Computed values

| Crystal | Symmetry | Case | Theory | Remark | Top optical phonon [cm⁻¹] | experiment |
|---|---|---|---|---|---|---|
| KLuAlTaO6 | P4mm | - | MACE-MPA-0 (machine-learned potential) | without LO-TO splitting | 792 | - |
| yttrium scandium aluminum nitride (YScAlN3) | P3m1 | - | PET-OMat-S+D3(BJ) (machine-learned potential) | without LO-TO splitting | 668 | - |
| lanthanum scandium lead silicide (La2Sc2PbSi) | I4mm | - | PET-OMAD-S (machine-learned potential) | without LO-TO splitting | 244 | - |
| intermetallic CaSc2Sn2 | P4mm | - | PET-OMAD-S (machine-learned potential) | without LO-TO splitting | 250 | - |
| intermetallic Cd3In | Pm-3m | - | r²SCAN | without LO-TO splitting | 117 | - |
| zirconium disulphide | Pca21 | +1.5% axial strain along [100] at fixed cross-section | GGA-PBEsol | without LO-TO splitting | 367 | unstrained ZrS2 (P-3m1): highest zone-centre phonon = 335 cm⁻¹ (Raman at room temperature) |
| layered alpha-lithium aluminium oxide | - | +2.4% isotropic strain within the (0001) plane | GGA-PBE | without LO-TO splitting | 675 | - |
| molybdenum(IV) telluride | - | atomically thin sheet | PET-OMat-S (machine-learned potential) | without LO-TO splitting | 291 | - |
| ordered Sc0.4Ga0.2Al0.4N | C2/m | - | PET-MAD-S 1.6+D3(BJ) (machine-learned potential) | without LO-TO splitting | 760 | - |
| zirconium(III) nitride | P63/mmc | - | GGA-PBE | without LO-TO splitting | 634 | - |
| NbZr2TiSi8 | Amm2 | - | PET-OMAD-S (machine-learned potential) | without LO-TO splitting | 450 | - |
| ordered AgTa0.5Nb0.5O3 | Amm2 | - | GGA-PBEsol | without LO-TO splitting | 842 | - |
| HfNiSi | F-43m | at 16 GPa | PET-OMat-S+D3(BJ) (machine-learned potential) | without LO-TO splitting | 363 | - |
| Ge2SnTiO6 | Amm2 | - | SevenNet-l3i5 (machine-learned potential) | without LO-TO splitting | 690 | - |
| lead titanium oxide (PbTi3O8) | Cmmm | - | GGA-PBEsol | without LO-TO splitting | 757 | - |
| barium strontium titanium oxide (Ba2SrTi3O9) | Cmmm | - | rigid-ion Morse (force field) | without LO-TO splitting | 694 | - |
| Al2PAs | R3m | -0.75% uniaxial strain along [11-20] | GFN1-xTB (tight binding) | without LO-TO splitting | 394 | - |
| cubic barium difluoride | - | uniaxially strained by +1.6% along [111] | GGA-PBE | without LO-TO splitting | 229 | unstrained BaF2 (fluorite, Fm-3m): highest zone-centre phonon = 240.9 cm⁻¹ (single crystal, 300 K, Raman spectroscopy) |
| chromium tantalum selenide (CrTaSe4) | Cmmm | - | SevenNet-l3i5 (machine-learned potential) | without LO-TO splitting | 243 | - |
| niobium molybdenum nitride (NbMoN2) | P-3m1 | - | GGA-PBEsol | without LO-TO splitting | 611 | - |
| intermetallic Cu3Pb | P-6m2 | - | MACE-MPA-0 (machine-learned potential) | without LO-TO splitting | 189 | - |
| Hf3TiC4 | Pm-3m | - | GGA-PBEsol | without LO-TO splitting | 607 | - |
| strontium ruthenium arsenide (SrRu2As2) | I4/mmm | uniaxially strained by -1% along [100] | GGA-PBEsol | without LO-TO splitting | 285 | - |
| CaBe2CS | P3m1 | +1.2% biaxial strain in the (0001) plane | SevenNet-l3i5 (machine-learned potential) | without LO-TO splitting | 841 | - |